tetragonal NdIrSi3 (space group I4mm, no. 107), on the lattice of NdCoSi3; PBEsol+SOC; density of states within about 0.2 eV of the Fermi energy 1.054 states/eV per atom; highest spin moment of any atom 2.887 μB; maximum absolute m_orb over all atomic sites 1.935 μB
monoclinic Mg2HfZrN4 (space group P2/m, no. 10), +3.6% biaxial strain in the (010) plane; MS1; energy relative to the unstrained structure 36.75 meV/atom; mean in-plane stress (negative in compression) 14.16 GPa
Ru3Ni (space group P-6m2); HSE06; density of states within about 0.2 eV of the Fermi energy 0.641 states/eV per atom; average electron speed at the Fermi level 6.010 10⁵ m/s
hexagonal NaAlAsH (space group P63mc, no. 186); PET-MAD-S 1.6 (machine-learned potential); V/N 19 Å³ per atom
B19 MoRh (space group Pmma, no. 51); HSE06; density of states within about 0.2 eV of the Fermi energy 0.586 states/eV per atom; average electron speed at the Fermi level 7.009 10⁵ m/s
orthorhombic Zn6SeSTe4 (space group I222, no. 23), -2.4% biaxial strain in the (010) plane; Stillinger-Weber (force field) (remark: doubtful: it relaxed to a cell whose proportions differ from the given one's by over 8%); energy relative to the unstrained structure 9.074 meV/atom; mean in-plane stress (negative in compression) -2.618 GPa
orthorhombic Ti3Ru3Ir2RhAl3 (space group Imm2, no. 44); PET-OMat-S (machine-learned potential); V/N 14 Å³ per atom
tetragonal PbSnSe2 (space group P4/nmm, no. 129); PET-MAD-S 1.6 (machine-learned potential); formation energy per atom -0.5 eV atom⁻¹
hexagonal Ti2Al (space group P63/mmc, no. 194); PBEsol (remark: without LO-TO splitting); ω_max(Γ) 360 cm-1
rhombohedral LiBiS2 (space group R-3m, no. 166), +1.5% biaxial strain in the (0001) plane, other dimensions held; HSE06; calculated smallest direct gap 2.001 eV
rhombohedral AlBN2 (space group R3m, no. 160), +2% biaxial strain in the (0001) plane; r2SCAN; V/N 8 Å³ per atom
hexagonal ZrNi2Ag3 (space group P6/mmm, no. 191); PBEsol; V/N 16 Å³ per atom
rhombohedral NbO2 (space group R3m, no. 160); r²SCAN+D3(BJ); V/N 12 Å³ per atom [experiment: NbO2 (I41/a): volume = 11.69 Å³/atom (diffraction)]
hexagonal FrScSe2 (space group P63/mmc, no. 194); HSE06; electron effective mass 0.50 mₑ
hexagonal WCoGe (space group P63mc, no. 186); optB86b-vdW; V/N 14 Å³ per atom
rock-salt GaP (space group Fm-3m, no. 225); PBEsol; V/N 16 Å³ per atom [experiment: GaP (F-43m): volume = 20.24 Å³/atom (diffraction)]
tetragonal Mg4PdIn (space group I422, no. 97); r2SCAN (remark: without LO-TO splitting); ω_max(Γ) 270 cm-1
triclinic LiS (space group P-1, no. 2); PBEsol; V/N 17 Å³ per atom
tetragonal CuHg2GaTe4 (space group I-4, no. 82); PBEsol; lowest zone-center optical phonon frequency (negative if imaginary) 28.40 cm-1; lattice thermal conductivity perpendicular to the c axis at 300 K 2.035 W/(m·K)
tetragonal CaYPt2 (space group P4/mmm, no. 123); HSEsol+SOC; density of states within about 0.2 eV of the Fermi energy 0.387 states/eV per atom; average electron speed at the Fermi level 6.876 10⁵ m/s
tetragonal Ti4VPd3 (space group P4/mmm, no. 123); r²SCAN-L; density of states within about 0.2 eV of the Fermi energy 1.185 states/eV per atom
hexagonal Hf4InGeN2 (space group P-6m2, no. 187); r2SCAN; calculated density 12.09 g/cm³; average nearest-neighbor distance ⟨dNN⟩ 2.420 Å; lattice parameter a 3.235 Å; cell parameter along the c axis 14.08 Å; Ge-site bond length averaged over the 12 nearest neighbours 3.022 Å
AlB2-type MgB2 (space group P6/mmm), +4.5% shear strain between [1-100] and [11-20]; HSE06; calculated bandgap energy 0.0 eV [experiment: unstrained MgB2 (P6/mmm): band gap = 0 eV (a metal, no gap)]
rhombohedral AlGa4PAs4 (space group R3m, no. 160), at 2 GPa; PET-MAD-S 1.6 (machine-learned potential); V/N 22 Å³ per atom